Simulation summary

At the GW (G0W0 from r2SCAN) level, α-KHF2 [I4/mcm] shows a computed band gap of 12.25 eV.
At the HSE06 level, CsCl-type tin telluride shows a computed band gap of 0.00 eV. In experiments on SnTe (NaCl type, Fm-3m), the band gap is 0.18 eV (300 K).
At the HSE06 level, the sodium cadmium iridium oxide Na3Cd2IrO6 [C2/m] shows a computed band gap of 1.25 eV.
At the HSE06 level, Ag2 Ca1 Ge1 S4 [I222] shows a computed band gap of 1.24 eV.
At the HSE06 level, C12H12N2O4 [P-1] shows a computed band gap of 4.20 eV.
According to HSE06, the calcium titanium iridium oxide CaTi2IrO8 [Cmmm] has a computed band gap of 1.18 eV.
At the GW (G0W0 from r2SCAN) level, the potassium palladium sulfide K2PdS2 [Immm] shows a computed band gap of 2.51 eV.
At the HSE06 level, N2 Si1 Sr1 [I-42d] shows a computed band gap of 4.64 eV. When N2 Si1 Sr1 (P21/c) is measured, the band gap is 4.2 eV (powder, diffuse reflectance).
At the HSE06 level, aluminum monoselenide [P63mc] shows a computed band gap of 1.84 eV.
At the r2SCAN+rVV10 level, K2Cu2HgCl6 [C2/m] shows a computed band gap of 0.65 eV.
According to HSE06, barium calcium niobate [P-3m1] has a computed band gap of 4.30 eV.
According to r2SCAN, Rh2PtInB [P4/mmm] has a computed band gap of 0.00 eV.
At the r2SCAN level, the Y-Ru-Pd compound Y4Ru2Pd [R-3m] shows a computed band gap of 0.00 eV.
At the HSE06 level, the bismuth iridium oxide Bi5Ir2O12 [C2/m] shows a computed band gap of 0.14 eV.
At the HSE06 level, As1 Cr1 Se4 [C2/m] shows a computed band gap of 0.00 eV.
At the HSE06 level, the cesium sodium mercury telluride CsNaHgTe2 [I-4m2] shows a computed band gap of 1.12 eV.
According to HSE06, CaBr2·6H2O [P321] has a computed band gap of 5.37 eV.
According to HSE06, the potassium praseodymium oxide KPrO2 [R-3m] (remark: 4f levels left out) has a computed band gap of 5.07 eV.
According to HSE06, ordered CuBr0.5Cl1.5 [C2/m] has a computed band gap of 1.85 eV.
According to HSE06, the strontium technetium chloride SrTcCl6 [R-3] has a computed band gap of 3.08 eV.
According to r2SCAN, C2 K3 O6 [Pnnm] has a computed band gap of 0.00 eV.
According to HSE06, the lutetium copper zirconium sulfide LuCuZrS4 [Imma] has a computed band gap of 0.76 eV.
At the HSE06 level, C24H38N6O4P2PdS4 [P-1] shows a computed band gap of 3.25 eV.
At the r2SCAN+rVV10 level, Hg1 S1 Se1 V1 [R3m] shows a computed band gap of 0.00 eV.